At the DFT (r2SCAN) level, Ti$_{4}$Mn$_{3}$Rh in P4/mmm (ε_[110] = -3%, uniaxial) shows a unit-cell edge length a of 2.967 Å, a lattice parameter c of 12.10 Å, a density ρ of 7.167 g/cm3, an average nearest-neighbor distance of 2.516 Å, a shortest center-to-vertex distance in the Mn coordination polyhedron of 2.478 Å and a longest Mn bond length in the first coordination shell of 2.628 Å. According to DFT (PBEsol), Cr$_{2}$ZrTiN$_{4}$ in C2/m (ferromagnetic alignment) has a unit-cell edge length a of 9.515 Å, a unit-cell parameter b of 3.058 Å, a lattice parameter c of 5.310 Å, a density ρ of 6.543 g/cm3 and an average nearest-neighbor distance of 2.055 Å. According to DFT (r2SCAN), AuCuZn2 in Pmmn (-1.6% biaxial strain in the (001) plane) has a unit-cell edge length a of 4.336 Å, a unit-cell parameter b of 5.486 Å, a lattice parameter c of 4.715 Å, a density ρ of 11.59 g/cm3, an average nearest-neighbor distance of 2.647 Å and a shortest center-to-vertex distance in the Zn coordination polyhedron of 2.636 Å. At the hybrid DFT (HSE06) level, Rb$_{2}$LaBiS$_{4}$ in P2/m (under an applied pressure of 1 GPa) shows a unit-cell edge length a of 7.270 Å, a unit-cell parameter b of 4.204 Å, a lattice parameter c of 7.981 Å, a density ρ of 4.624 g/cm3, an average nearest-neighbor distance of 2.968 Å and a shortest center-to-vertex distance in the Bi coordination polyhedron of 2.839 Å. According to DFT (r2SCAN), Ta$_{5}$Ru in C2/m (-0.5% biaxial strain parallel to (001)) has a unit-cell edge length a of 10.28 Å, a unit-cell parameter b of 3.231 Å, a lattice parameter c of 6.530 Å, a density ρ of 16.28 g/cm3, an average nearest-neighbor distance of 2.778 Å and a shortest center-to-vertex distance in the Ta coordination polyhedron of 2.774 Å. At the hybrid DFT (HSE06) level, Li4Sr4Bi3Sb in I4mm shows a unit-cell edge length a of 6.795 Å, a lattice parameter c of 15.00 Å, a density ρ of 5.403 g/cm3, an average nearest-neighbor distance of 3.069 Å, a shortest center-to-vertex distance in the Sb coordination polyhedron of 2.892 Å and a longest Sb bond length in the first coordination shell of 2.892 Å. At the rev-vdW-DF2 level, PbSiP$_{2}$ in P3m1 (-3% biaxial strain parallel to (0001)) shows a unit-cell edge length a of 3.637 Å, a lattice parameter c of 8.669 Å, a density ρ of 4.971 g/cm3, an average nearest-neighbor distance of 2.345 Å, a shortest center-to-vertex distance in the Pb coordination polyhedron of 2.629 Å and a longest Pb bond length in the first coordination shell of 2.629 Å. At the DFT (r2SCAN) level, CsGaSe$_{2}$ in C2/c shows a unit-cell edge length a of 7.756 Å, a unit-cell parameter b of 12.69 Å, a lattice parameter c of 6.197 Å, a density ρ of 4.281 g/cm3, an average nearest-neighbor distance of 2.768 Å and a cell angle beta (conventional cell) of 113.5 degrees. Experimentally, CsGaSe2 (C2/c) has a = 7.65 Å (293 K, powder X-ray diffraction, on the paper's own axes). At the DFT (r2SCAN) level, AgSbH$_{6}$ in I4/mmm shows a unit-cell edge length a of 5.254 Å, a lattice parameter c of 7.443 Å, a density ρ of 3.809 g/cm3 and an average nearest-neighbor distance of 1.844 Å. At the DFT (PBEsol) level, FeSn$_{2}$ in Fddd (spins antiparallel between neighbouring (001) planes) shows a unit-cell edge length a of 5.303 Å, a unit-cell parameter b of 9.360 Å, a lattice parameter c of 17.64 Å, a density ρ of 8.900 g/cm3 and an average nearest-neighbor distance of 2.700 Å. At the DFT (r2SCAN) level, ZrVMoGa$_{4}$ in I$\bar{4}$m2 shows a unit-cell edge length a of 6.473 Å, a lattice parameter c of 5.232 Å, a density ρ of 7.833 g/cm3 and an average nearest-neighbor distance of 2.595 Å. According to DFT (r2SCAN), Ga$_{3}$PAsSb in P3m1 (ε_[0001] = -2%, uniaxial) has a unit-cell edge length a of 4.085 Å, a lattice parameter c of 39.14 Å, a density ρ of 5.129 g/cm3, an average nearest-neighbor distance of 2.422 Å, a shortest center-to-vertex distance in the Ga coordination polyhedron of 2.328 Å and a longest Ga bond length in the first coordination shell of 2.619 Å. According to DFT (r2SCAN), CaNi3O4 in Pm-3n has a unit-cell edge length a of 5.408 Å, a density ρ of 5.881 g/cm3 and an average nearest-neighbor distance of 1.966 Å. According to DFT (r2SCAN), KInCl$_{3}$ in R$\bar{3}$ has a unit-cell edge length a of 7.799 Å, a lattice parameter c of 17.77 Å, a density ρ of 2.771 g/cm3 and an average nearest-neighbor distance of 2.717 Å. According to DFT (PBEsol), Cu₂InMnSe₄ in I-42m has a unit-cell edge length a of 5.663 Å, a lattice parameter c of 11.26 Å, a density ρ of 5.633 g/cm3 and an average nearest-neighbor distance of 2.418 Å. According to DFT (PBEsol), NpNi$_{2}$Ge$_{2}$ in P4/mmm (ε_[001] = +1%, uniaxial) has a unit-cell edge length a of 3.954 Å, an average nearest-neighbor distance of 2.477 Å and a longest Ni bond length in the first coordination shell of 2.331 Å. According to HSE06+D3, MgGeO$_{3}$ in P2$_{1}$/m (under an applied pressure of 4 GPa) has a unit-cell edge length a of 5.500 Å, a unit-cell parameter b of 2.948 Å, a lattice parameter c of 7.089 Å, a density ρ of 4.247 g/cm3, an average nearest-neighbor distance of 1.775 Å and a shortest center-to-vertex distance in the O coordination polyhedron of 1.707 Å. Measurements on MgGeO3 (ilmenite, R-3) at ambient pressure find a density of 4.97 g/cm³. According to DFT (PBEsol), CrCo8 in I4/mmm (remark: doubtful) has a unit-cell edge length a of 7.360 Å, a lattice parameter c of 3.470 Å, a density ρ of 9.249 g/cm3, an average nearest-neighbor distance of 2.452 Å, a shortest center-to-vertex distance in the Co coordination polyhedron of 2.451 Å and a longest Co bond length in the first coordination shell of 2.455 Å. At the r²SCAN+D3(BJ) level, C9H7As3 in P-1 (at 4 GPa) shows a unit-cell edge length a of 3.658 Å, a unit-cell parameter b of 9.110 Å, a lattice parameter c of 12.64 Å, a density ρ of 2.771 g/cm3, an average nearest-neighbor distance of 1.251 Å and a shortest center-to-vertex distance in the H coordination polyhedron of 1.077 Å. According to HSE06+D3, C$_{4}$H$_{8}$N$_{2}$O$_{2}$Se in P$\bar{1}$ (ε_[010] = -1.5%, uniaxial) has a unit-cell edge length a of 5.959 Å, a unit-cell parameter b of 7.024 Å, a lattice parameter c of 8.648 Å, a density ρ of 1.936 g/cm3, an average nearest-neighbor distance of 1.168 Å and a shortest center-to-vertex distance in the Se coordination polyhedron of 1.889 Å. According to hybrid DFT (HSE06), LiIn2Se3I in Cm has a unit-cell edge length a of 14.02 Å, a unit-cell parameter b of 4.146 Å, a lattice parameter c of 7.506 Å, a density ρ of 4.626 g/cm3, an average nearest-neighbor distance of 2.601 Å and a cell angle beta (conventional cell) of 98.94 degrees. At the DFT (PBEsol) level, Co$_{3}$CuMg$_{2}$ in P3m1 (under an applied pressure of 4.5 GPa) shows a unit-cell edge length a of 2.620 Å, a lattice parameter c of 12.44 Å, a density ρ of 6.491 g/cm3, an average nearest-neighbor distance of 2.488 Å and an avg. NN distance at the Mg site (12 neighbors) of 2.630 Å. According to DFT (r2SCAN), Hf5N4 in I4/m has a unit-cell edge length a of 7.093 Å, a lattice parameter c of 4.559 Å, a density ρ of 13.73 g/cm3, an average nearest-neighbor distance of 2.197 Å, a shortest center-to-vertex distance in the N coordination polyhedron of 2.189 Å and a longest N bond length in the first coordination shell of 2.280 Å. According to DFT (r2SCAN), InGa$_{2}$Al$_{3}$P$_{6}$ in P3m1 has a unit-cell edge length a of 3.902 Å, a lattice parameter c of 19.32 Å, a density ρ of 3.396 g/cm3 and an average nearest-neighbor distance of 2.381 Å.